Calculated properties

DFT (r2SCAN) gives a (1 0 0)-oriented surface of Sc₃Te₅Tl (No. 12) (remark: perhaps lowered by a distortion) a surface energy σ of 0.34 J m-2.

DFT (r2SCAN) predicts that CuH₄Pd₃ (No. 55) has a mass density of 9.26 g/cm3, a ΔE vs. competing phases of 74 meV per atom, an E_coh of 3.21 eV per atom and a density of states at the Fermi level of 0.18 per eV per atom.

DFT (r2SCAN) predicts that InS (P2/m) has a volume per atom of 24.9 Å³/atom. Experiment gives InS (Pnnm) a volume of 23.29 Å³/atom (diffraction).

DFT (r2SCAN) gives NbNiO₆V (No. 12) a magnetization M of 0.00 μB/atom.

DFT (r2SCAN) predicts that AgZn₃ (No. 187) has a majority-minus-minority spin polarisation of the current of 0.00 %, a ħω_p (minimum over directions) of 7.79 eV, a free-carrier plasma frequency along the direction where it is highest of 8.30 eV, a resistivity–mean free path product of 10.5 10⁻¹⁶ Ω m², a resistivity times electron mean free path along the axis where the product is smallest of 10.3 10⁻¹⁶ Ω m² and a ρλ along the worst axis of 11.0 10⁻¹⁶ Ω m².

hybrid DFT (HSE06) gives Au₃GdO₆ (No. 186) a computed energy band gap of 3.11 eV.

PBEsol, from the optical spectrum predicts that Cu₄Ge₄LiMg₄ (No. 215) (wavelength: 633, thickness: 10) has an intraband plasma energy ħω_p of 5.84 eV.

AMSET without the carriers' screening of phonons (r2SCAN's bands fitted to HSE06's, with spin-orbit coupling) predicts that ScSeTe₃Y (No. 2) (temperature: 600, bands: hse06, carriers: electrons, doping: 19) has a Seebeck coefficient calculated with AMSET at 600 K and an electron concentration of 10¹⁹ cm⁻³ of -404 μV/K, a maximum n-type power factor at 600 K (AMSET) of 23.4 μW/(cm K²), an AMSET power factor at 600 K and optimal electron doping along the most favourable axis of 69.7 μW/(cm K²), a ratio of the maximum n-type power factor along the best axis to the worst-axis power factor at the same carrier concentration (AMSET, 600 K) of 444.1 and a peak dimensionless figure of merit for electron carriers at 600 K with an assumed phonon thermal conductivity κph of 0.90.

DFT (r2SCAN) predicts that a (1 1 1)-oriented surface of AgCuO₂ (No. 14) has a surface energy σ of 1.03 J m-2.

r2SCAN+U gives Ga₂NiO₄ (No. 74) (temperature: 300) a four-phonon contribution to the total scattering rate of heat-carrying phonons at room temperature (BTE, r2SCAN+U) of 3.0 % and a mean free path at which the normalized cumulative κph reaches 0.5 at room temperature in r²SCAN+U BTE calculations of 240.8 nm.

hybrid DFT (HSE06) gives O₆SnTeZn (No. 102) (temperature: 300) a c-axis lattice thermal conductivity at room temperature from the Boltzmann transport equation with HSE06 of 14.46 W/mK.

r2SCANh gives MoO₆TiZn (No. 146) a computed energy band gap of 3.95 eV.

DFT (r2SCAN) predicts that CdSb₃Zn₂ (No. 14) (temperature: 300) has a c-axis lattice thermal conductivity at room temperature from the Boltzmann transport equation with r2SCAN of 1.71 W/mK.

DFT-PBEsol gives CaSc₂Se₃ (No. 71) a magnetization M of 0.00 μB/atom.

hybrid DFT (HSE06) predicts that GaLuO₇SbY (No. 15) has a computed direct band gap of 4.99 eV.

DFT (r2SCAN) predicts that MgN₃Ti₂ (No. 12) has a shear modulus μ of 192 GPa and a Young's modulus E of 458 GPa.

DFT (r2SCAN) gives a (0 0 1)-oriented surface of Al₁₂CdNi₃Zn₂ (No. 123) (spin-unpolarized) a vacuum work function of 3.81 eV.

r2SCAN, for the best-conducting or the mean polarisation predicts that SrPd2Zn2 (I4/mmm) has a lowest plasmon energy for the most conductive or the average polarisation of 6.63 eV.

DFT (r2SCAN) gives a (1 0 1)-oriented surface of IrPSi (No. 31) a surface energy σ of 1.55 J m-2.

r2SCAN+U gives MgO₆TeTi (No. 149) an E_f of -2.28 eV per atom.

DFT (r2SCAN) gives a (0 1 0)-oriented surface of B₄V (No. 71) a surface energy σ of 2.75 J m-2.

DFT (r2SCAN) gives a (1 1 0)-oriented surface of GaInN₂ (No. 122) a surface energy σ of 1.72 J m-2.

DFT (r2SCAN) predicts that SrFe2O4 (Pca21) has a magnetization M of 0.00 μB/atom.

GW (G0W0@r2SCAN) gives Cs₃GaO₃ (No. 14) (start: r²SCAN) a computed energy band gap of 4.70 eV.